[r2SCAN+SOC] tetragonal CaYZn intermetallic [I4mm]: V/N = 28 Å³ per atom
[OFR2] orthorhombic TaVPt2 intermetallic [Fmmm]: electronic density of states near the Fermi level (within about 0.4 eV) = 0.736 states/eV per atom
[DFT-LDA] rhombohedral Sb2 Se2 Te1 [R-3m], -2% uniaxial strain along [0001]: V/N = 27 Å³ per atom [expt.: unstrained Sb2 Se2 Te1 (R3m): volume = 28.79 Å³/atom (diffraction)]
[HSEsol+SOC] orthorhombic Al1 As3 Ga3 P1 [Pmm2]: computed electronic band gap = 1.7 eV
[PBEsol+DMFT] tetragonal SrMgMnPt2 intermetallic [I-4m2] (remark: not the ground state): largest screened d-shell local moment in the paramagnetic phase = 3.859 Bohr magnetons, maximum instantaneous local moment of a d shell = 3.947 Bohr magnetons
[GGA-PBEsol] monoclinic Hg1 S1 Se2 Te1 Zn3 [Pm]: bulk modulus = 58 GPa
[r2SCAN+rVV10] rhombohedral Ni2Ag3 intermetallic [R-3m] (remark: doubtful): largest atomic spin magnetic moment = 0.740 Bohr magnetons
[optB86b-vdW] rhombohedral Ba4 Cl1 H1 N2 [R-3m]: computed electronic band gap = 1.1 eV
[HSE06 hybrid DFT] trigonal C2 Si1 Zr1 [P3m1], at 7.5 GPa: computed electronic band gap = 1.4 eV
[r2SCAN+rVV10] trigonal ordered Zn0.5Cd0.5Te [P3m1] (remark: without LO-TO splitting): highest-frequency Γ mode without LO–TO splitting = 204 1/cm
[r2SCAN meta-GGA] CsKBe2Br6 [Cm], +1.5% biaxial strain in the (100) plane, other dimensions held: mean nearest-neighbor separation = 2.438 Å, shortest Br–neighbor distance in the first coordination shell = 2.152 Å, maximum distance from Br to its first-shell neighbors = 2.305 Å
[GGA-PBEsol] monoclinic lead tin zinc sulfide (PbSn2ZnS4) [Cm], +3% biaxial strain in the (100) plane (remark: without LO-TO splitting): highest-frequency Γ mode without LO–TO splitting = 309 1/cm
[r2SCAN meta-GGA] orthorhombic magnesium zinc oxide (MgZn2O3) [Pmm2]: V/N = 12 Å³ per atom
[r2SCAN meta-GGA] tetragonal AgZr3 intermetallic [I4/mmm], on the lattice of MgZr3: mean nearest-neighbor separation = 3.138 Å, mean Ag-site bond distance (CN = 12) = 3.170 Å
[MACE-MPA-0 (machine-learned potential)] IrRu2 [Immm]: enthalpy of formation = 0.0 eV atom⁻¹
[GFN1-xTB (tight binding)] Ga5AlP4As2 [P3m1]: V/N = 24 Å³ per atom
[PET-MAD-S 1.6 (machine-learned potential)] hexagonal SrMgAl4 intermetallic [P6/mmm], -2% uniaxial strain along [11-20]: V/N = 22 Å³ per atom
[DD-RSH-CAM] triclinic calcium aluminum gallium oxide (CaAlGa3O7) [P1], -1% uniaxial strain along [010]: computed electronic band gap = 7.0 eV
[HSE12s] Ag2ZnGeS3Se [Cm]: computed smallest direct gap = 1.572 eV
[r2SCAN meta-GGA] rhombohedral B2 Fe1 In1 O6 [R-3], -2% uniaxial strain along [11-20] (remark: not the ground state): V/N = 10 Å³ per atom
[DFT-LDA] Sb3Al2P3As2 [Imm2]: V/N = 25 Å³ per atom
[GGA-PBEsol] VMnIn [I4mm]: Debye temperature from elastic constants = 416.9 K
[HSE06 hybrid DFT] L10 PtMn: V/N = 15 Å³ per atom [expt.: volume = 14.66 Å³/atom (diffraction)]
[WC] monoclinic scandium orthovanadate [P2/c], at 3 GPa: computed electronic band gap = 1.8 eV [expt.: ScVO4 (I41/amd) at ambient pressure: optical gap = 3.49 eV (77 K, lowest band of the luminescence excitation spectrum)]
[HSE06 hybrid DFT] orthorhombic N1 O2 Sr1 V1 [Ima2], on the lattice of SrNbNO2: mean nearest-neighbor separation = 1.921 Å, mean V-site bond distance (CN = 6) = 2.061 Å
[r2SCAN+D3(BJ)] monoclinic Br1 Cl2 O1 Ta1 [C2/m]: cell parameter a = 13.10 Å, b = 3.802 Å, lattice parameter c = 11.34 Å, ρ = 4.785 g/cm^3, mean nearest-neighbor separation = 2.215 Å, lattice angle β of the conventional cell = 121.3 deg
[GGA-PBEsol] trigonal Ni2Cd3 intermetallic [P-3m1] (remark: without LO-TO splitting): highest-frequency Γ mode without LO–TO splitting = 217 1/cm
[HSE06+D3(BJ)] SiP [P-3m1], +1% biaxial strain in the (0001) plane, other dimensions held: computed smallest direct gap = 2.549 eV [expt.: unstrained SiP (Cmc21): band gap = 1.71 eV]
[PET-MAD-S 1.6 (machine-learned potential)] monoclinic Cl1 Cs5 F4 [C2/m] (remark: without LO-TO splitting): highest-frequency Γ mode without LO–TO splitting = 204 1/cm
[GGA-PBEsol] rhombohedral zinc monoselenide [R3m], +2% biaxial strain in the (0001) plane, other dimensions held: lowest optical phonon frequency at Γ (imaginary shown as negative) = 43.66 1/cm
[r2SCAN meta-GGA] tetragonal ordered Ga0.2Al0.8As [I-4m2]: V/N = 23 Å³ per atom
[rigid-ion Morse (force field)] orthorhombic tin(IV) oxide [Pbca], +1.5% biaxial strain in the (001) plane (remark: doubtful: this method may have relaxed the cell to another structure than the given one): lowest optical phonon frequency at Γ (imaginary shown as negative) = 38.46 1/cm